PtCu2Al (space group No. 119) was studied in GGA-PBEsol, where its formation energy per atom equals -0.5 eV per atom.

Within r2SCAN+rVV10, TaMoSe2Te2 (space group No. 156) (+1.6% biaxial strain in the (0001) plane) is found to have an a-axis lattice constant of 3.552 Å, a cell parameter along the c axis of 13.51 Å, a mass density of 7.764 g/cm³, a mean nearest-neighbour distance of 2.643 Å, a distance from molybdenum to the closest atom in its first coordination shell of 2.576 Å and a longest Mo bond length in the first coordination shell of 2.733 Å.

Within vdW-DF-cx, SrCd2F6 (space group No. 162) is found to have a harmonic average of the effective mass of holes over crystal directions of 3.402 m_e, a GH of 17.18 GPa, a Young's modulus (Voigt–Reuss–Hill average) of 47.40 GPa, an elastic stiffness constant C11 of 110.5 GPa and an elastic stiffness constant C12 of 74.46 GPa.

HfPd2Cu (space group No. 139) was studied in r²SCAN, where its volume per atom equals 15 Å³/atom.

Within GGA-PBEsol, ScNb2Zn (space group P4/mmm) is found to have a formation energy per atom of 0.0 eV per atom.

Within GGA-PBEsol, Cd3Be4S6Se (space group No. 160) is found to have a Debye temperature ΘD from the average sound velocity of 349.9 K.

SnWMoS6 (space group No. 8) was studied in r2SCAN+rVV10, where its a-axis lattice constant equals 15.88 Å, its unit-cell parameter b equals 3.295 Å, its cell parameter along the c axis equals 7.214 Å, its mass density equals 5.510 g/cm³, its mean nearest-neighbour distance equals 2.435 Å and its conventional unit cell angle β equals 109.4 deg.

spinel CdIn2O4 (space group No. 227) (-0.5% uniaxial strain along [001]) was studied in HSE, where its mass density equals 6.957 g/cm³, its mean nearest-neighbour distance equals 2.181 Å, its distance from cadmium to the closest atom in its first coordination shell equals 2.200 Å, its longest Cd bond length in the first coordination shell equals 2.200 Å and its strain averaged over the two transverse directions equals 0.197 %. Experiment gives unstrained CdIn2O4 (spinel, Fd-3m) a density of 6.92 g/cm³ (powder).

Within GGA-PBEsol, omega-Ti (+1.5% uniaxial strain along [0001]) is found to have a density of states N(E) averaged over approximately EF ± 0.2 eV of 0.993 states/eV per atom, a mean Fermi velocity ⟨vF⟩ of 2.417 10⁵ m/s, a strain energy per atom of 2.649 meV/atom and a stress along the uniaxial loading direction (positive for tension) of 3.433 GPa.

Within GGA-PBEsol, Sc3InAl2N6 (space group No. 156) is found to have a bulk modulus B of 218 GPa.

Within GGA-PBEsol, BaSrSi (space group No. 62) is found to have a formation energy per atom of -0.4 eV per atom.

Li3Tl (space group No. 225) was studied in r²SCAN, where its volume per atom equals 18 Å³/atom. Experimentally, Li3Tl (Fm-3m) has a volume of 18.55 Å³/atom (diffraction).

Ta2AlW6Ti3 (space group No. 44) was studied in r²SCAN, where its theoretical band gap equals 0.0 eV.

K5AuO2Te (space group P4/mmm) was studied in MACE-MPA-0+D3(BJ) (machine-learned potential), where its bulk modulus B equals 24 GPa.

TaRhNi2 (space group No. 123) was studied in PET-OMAD-S (machine-learned potential) (remark: without LO-TO splitting), where its ω_max(Γ) equals 241 cm-1.

SnPbSi2O8 (space group P2/m) was studied in SOGGA, where its formation energy per atom equals -1.9 eV per atom.